Simulation summary

reidite (O4SiZr) | SevenNet-l3i5 (machine-learned potential) | mean atomic volume 10.2 A^3/atom; vs measured: volume 10.09 Å³/atom (diffraction)
Nb4W (space group I4/m) | GAM | mean atomic volume 17.7 A^3/atom
L12 Al3Nb | PBEsol | mean atomic volume 15.6 A^3/atom
C3Ge12Sn (space group Pm) | PET-OMat-S (machine-learned potential) | mean atomic volume 19.6 A^3/atom
Cd3HgS4 (space group R3m) | PBEsol | mean atomic volume 25.0 A^3/atom
AlBGa2N4 (space group P-6m2) | SevenNet-0 (machine-learned potential) (remark: doubtful: it relaxed to a cell whose proportions differ from the given one's by over 8%) | mean atomic volume 9.8 A^3/atom
Na4HgP2 (space group R-3m), -1.5% uniaxial strain along [0001] | r2SCAN | mean atomic volume 25.7 A^3/atom; vs measured: unstrained Na4HgP2 (R-3m): volume 26.32 Å³/atom (diffraction)
lithium calcium aluminum selenide LiCa2AlSe4 (space group I-4) | HSE06 | mean atomic volume 28.9 A^3/atom